First-principles data

1. Bi2Mg2Ca in P-3m1, at 2 GPa: DFT (PBEsol) a 4.667 Å, unit cell dimension c 7.452 Å, theoretical density 5.986 g/cm^3, mean nearest-neighbour distance 2.945 Å, d_min(Ca–first shell) 3.213 Å, longest Ca–neighbour distance in the first coordination sphere 3.213 Å [experiment: Bi2Mg2Ca (Al2CaSi2 type, P-3m1) at ambient pressure: density 5.8 g/cm³ (direct density measurement); Bi2Mg2Ca (CaAl2Si2 type, trigonal, P-3m1) at ambient pressure: a = 4.733, c = 7.678 Å (300 K, neutron powder diffraction)]
2. sodium nitrite (NaNO2) in Imm2, (010) in-plane biaxial strain of +0.5%: r2SCAN meta-GGA (remark: doubtful) a 3.474 Å, d_min(Na–first shell) 2.428 Å, longest Na–neighbour distance in the first coordination sphere 2.570 Å [experiment: NaNO2 (Imm2): a = 3.665, b = 5.358, c = 5.67 Å (diffraction, on the paper's own axes)]
3. NaCl-type magnesium selenide: DFT (PBEsol) a 5.450 Å, theoretical density 4.239 g/cm^3, mean nearest-neighbour distance 2.725 Å, smallest separation between any magnesium atom and another atom 2.725 Å [experiment: a = 5.451 Å (NaCl type), density 4.2 g/cm³ (rock salt)]
4. IrRu in P-3m1: DFT (PBEsol) a 2.711 Å, unit cell dimension c 8.621 Å, theoretical density 17.76 g/cm^3, mean nearest-neighbour distance 2.628 Å
5. aluminum arsenide (AlAs), at 0.5 GPa: DFT (PBEsol) a 5.668 Å, theoretical density 3.716 g/cm^3, mean nearest-neighbour distance 2.454 Å, d_min(As–first shell) 2.454 Å, longest As–neighbour distance in the first coordination sphere 2.454 Å, ΔV/V -0.676 % [experiment: AlAs (cubic, F-43m) at ambient pressure: a = 5.66 Å (single crystal, 300 K); AlAs (zincblende, F-43m) at ambient pressure: density 3.7 g/cm³ (298 K)]
6. D022 titanium trialuminide in I4/mmm, (001) in-plane biaxial strain of -0.75%: DFT (PBEsol) a 3.786 Å, unit cell dimension c 8.581 Å, theoretical density 3.478 g/cm^3, mean nearest-neighbour distance 2.677 Å, d_min(Al–first shell) 2.677 Å, longest Al–neighbour distance in the first coordination sphere 2.861 Å [experiment: unstrained TiAl3 (D0_22, I4/mmm): a = 3.85, c = 8.59 Å; unstrained TiAl3 (I4/mmm): density 3.4 g/cm³]
7. B2 PdCu in Pm-3m: DFT (PBEsol) a 2.961 Å, theoretical density 10.87 g/cm^3, mean nearest-neighbour distance 2.565 Å, d_min(Cu–first shell) 2.565 Å, longest Cu–neighbour distance in the first coordination sphere 2.565 Å [experiment: a = 2.988 Å]
8. cubic lithium antimonide: r2SCAN meta-GGA a 6.532 Å, theoretical density 3.398 g/cm^3, mean nearest-neighbour distance 2.828 Å, d_min(Sb–first shell) 2.828 Å, longest Sb–neighbour distance in the first coordination sphere 2.828 Å [experiment: a = 6.572 Å (powder), density 3.29 g/cm³ (β)]
9. AlIn2N3 in P-3m1, under uniaxial strain of +1.2% in the [0001] direction: DFT (PBEsol) a 3.141 Å, unit cell dimension c 7.892 Å, theoretical density 7.356 g/cm^3, mean nearest-neighbour distance 2.206 Å, d_min(N–first shell) 2.125 Å, longest N–neighbour distance in the first coordination sphere 2.318 Å
10. rock-salt hafnium mononitride: DFT (PBEsol) a 4.502 Å, theoretical density 14.02 g/cm^3, mean nearest-neighbour distance 2.251 Å, average bond length from Hf to its 6 closest atoms 2.251 Å [experiment: a = 4.518 Å (fcc), density 13840 kg/m³]
11. AlB2-type hafnium diboride: DFT (PBEsol) a 3.125 Å, unit cell dimension c 3.451 Å, theoretical density 11.38 g/cm^3, mean nearest-neighbour distance 2.035 Å, average bond length from Hf to its 12 closest atoms 2.497 Å [experiment: a = 3.14, c = 3.47 Å (C32), density 11.19 g/cm³ (hexagonal, theoretical density)]
12. layered lithium niobite, at 4 GPa: DFT (PBEsol) a 2.875 Å, unit cell dimension c 10.26 Å, theoretical density 5.962 g/cm^3, mean nearest-neighbour distance 2.088 Å, d_min(O–first shell) 2.078 Å, longest O–neighbour distance in the first coordination sphere 2.118 Å [experiment: LiNbO2 (P63/mmc) at ambient pressure: a = 2.921, c = 10.459 Å (diffraction)]
13. TaWMoRu in F-43m: DFT (PBEsol) a 6.273 Å, theoretical density 15.12 g/cm^3, mean nearest-neighbour distance 2.716 Å
14. antifluorite lithium telluride in Fm-3m, under uniaxial strain of +2.4% in the [111] direction: DFT (PBEsol) a 6.482 Å, theoretical density 3.453 g/cm^3, mean nearest-neighbour distance 2.795 Å, d_min(Te–first shell) 2.795 Å, longest Te–neighbour distance in the first coordination sphere 2.841 Å, average strain perpendicular to the loading direction -0.426 % [experiment: unstrained Li2Te (antifluorite, Fm-3m): a = 6.504 Å; unstrained Li2Te (fluorite, Fm-3m): density 3.39 g/cm³ (X-ray)]
15. LT-PtTiGe, at 3 GPa: DFT (PBEsol) a 5.885 Å, theoretical density 10.29 g/cm^3, mean nearest-neighbour distance 2.548 Å, d_min(Ge–first shell) 2.548 Å, longest Ge–neighbour distance in the first coordination sphere 2.548 Å, ΔV/V -1.705 % [experiment: PtTiGe (F-43m) at ambient pressure: a = 5.935 Å (powder, diffraction)]
16. wurtzite boron nitride, at 3 GPa: DFT (PBEsol) a 2.536 Å, unit cell dimension c 4.195 Å, theoretical density 3.528 g/cm^3, mean nearest-neighbour distance 1.556 Å, d_min(N–first shell) 1.556 Å, longest N–neighbour distance in the first coordination sphere 1.571 Å [experiment: BN (w-BN, P63mc) at ambient pressure: a = 2.55, c = 4.213 Å (298 K, X-ray structural analysis); BN (wurtzite, P63mc) at ambient pressure: density 3.48 g/cm³ (300 K)]
17. gamma-lithium metaborate, (001) in-plane biaxial strain of +0.75%: DFT (PBEsol) a 4.219 Å, unit cell dimension c 6.482 Å, theoretical density 2.864 g/cm^3, mean nearest-neighbour distance 1.606 Å, d_min(O–first shell) 1.487 Å, longest O–neighbour distance in the first coordination sphere 1.487 Å [experiment: unstrained LiBO2 (P21/c): density 2.18 g/cm³; unstrained LiBO2 (γ, I-42d): a = 4.196, c = 6.511 Å (X-ray diffraction)]
18. CuBa2O2Cl in R-3m: DFT (PBEsol) a 4.232 Å, unit cell dimension c 28.12 Å, theoretical density 4.633 g/cm^3, mean nearest-neighbour distance 2.290 Å [experiment: a = 4.264, c = 28.57 Å (X-ray diffraction)]
19. delta′-NbN in P63/mmc, -2% biaxial strain in the (0001) plane: DFT (PBEsol) a 2.899 Å, unit cell dimension c 5.570 Å, theoretical density 8.760 g/cm^3, mean nearest-neighbour distance 2.177 Å, d_min(N–first shell) 2.177 Å, longest N–neighbour distance in the first coordination sphere 2.177 Å [experiment: unstrained NbN (fcc, Fm-3m): density 8.47 g/cm³; unstrained NbN (δ', P63/mmc): a = 2.97, c = 5.55 Å]
20. SiGe in P-3m1: r2SCAN meta-GGA a 3.907 Å, unit cell dimension c 6.458 Å, theoretical density 3.918 g/cm^3, mean nearest-neighbour distance 2.396 Å, d_min(Si–first shell) 2.379 Å, longest Si–neighbour distance in the first coordination sphere 2.413 Å
21. GaBAs2 in P-4m2, -1.2% biaxial strain in the (001) plane: r2SCAN meta-GGA a 3.617 Å, unit cell dimension c 5.402 Å, theoretical density 5.412 g/cm^3, mean nearest-neighbour distance 2.204 Å, d_min(Ga–first shell) 2.381 Å, longest Ga–neighbour distance in the first coordination sphere 2.381 Å
22. rock-salt scandium arsenide in Fm-3m: DFT (PBEsol) a 5.413 Å, theoretical density 5.021 g/cm^3, mean nearest-neighbour distance 2.706 Å, average bond length from As to its 6 closest atoms 2.706 Å [experiment: a = 5.487 Å (NaCl type)]
23. GaInN2 in R-3m, under uniaxial strain of +2% in the [0001] direction: DFT (PBEsol) a 3.122 Å, unit cell dimension c 15.74 Å, theoretical density 7.971 g/cm^3, mean nearest-neighbour distance 2.195 Å, d_min(In–first shell) 2.303 Å, longest In–neighbour distance in the first coordination sphere 2.303 Å
24. MoTiC in I-4m2: DFT (PBEsol) a 4.227 Å, unit cell dimension c 8.486 Å, theoretical density 6.828 g/cm^3, mean nearest-neighbour distance 2.032 Å